First-principles data

| Crystal | Symmetry | System | Functional | Remark | Volume [Å3/atom] | measured |
|---|---|---|---|---|---|---|
| NpBr₃ | P6₃/m, #176 | +2.4% biaxial strain in the (0001) plane | CHGNet 0.3.0 (machine-learned potential) | doubtful: it relaxed to a cell whose proportions differ from the given one's by over 8% | 34 | unstrained NpBr3 (P63/m): volume 29.73 Å³/atom (diffraction) |